DFT results

Crystal, Space group, Functional, E_f [eV per atom], experiment
CrFeNi2, "P4mm, tetragonal", MACE-MPA-0 (machine-learned potential), 0.03, -
CdSnO2, "P4mm, tetragonal", PBE+D3(BJ), -1.02, -
copper(I) chloride, "Fm-3m, cubic", optB88-vdW, -0.44, "CuCl (F-43m): formation enthalpy -137 kJ/mol, or -0.71 eV/atom (298 K)"
L21 MnNi2In, -, MACE-MPA-0 (machine-learned potential), -0.11, "formation enthalpy -97.99 kJ/mol, or -0.2539 eV/atom (298 K, direct reaction calorimetry)"